First-principles data

Compound; Space group; Case; Functional; Result; experiment
Tl3PbZrTe4I; No. 14; -; r²SCAN+rVV10; "G 17 GPa; Young modulus 44 GPa"; -
Be9Sb2SiTe8; No. 115; temperature: 300; r²SCAN+rVV10; "r2SCAN Boltzmann-transport lattice thermal conductivity κ_l along the best-conducting direction at 300 K 63.20 W m-1 K-1; isotopically pure average lattice thermal conductivity at 300 K (r2SCAN, BTE) 87.68 W m-1 K-1; relative weight of four-phonon processes in the scattering of heat-conducting phonons at 300 K (r2SCAN Boltzmann transport) 10.3 %; r2SCAN BTE mean free path Λ_50 at 50% thermal conductivity accumulation at 300 K 152.6 nm; r2SCAN-BTE κ_l ∥ a at 300 K 63.20 W m-1 K-1; component of the lattice thermal conductivity tensor along b at 300 K (DFT-r2SCAN, BTE) 63.20 W m-1 K-1"; -
β-AgI; No. 186; -; optB86b-vdW; cell volume per atom 34.9 Å³ per atom; volume = 34.03 Å³/atom (diffraction)
Ni2Te; No. 62; -; DFT (r2SCAN); cell volume per atom 15.1 Å³ per atom; -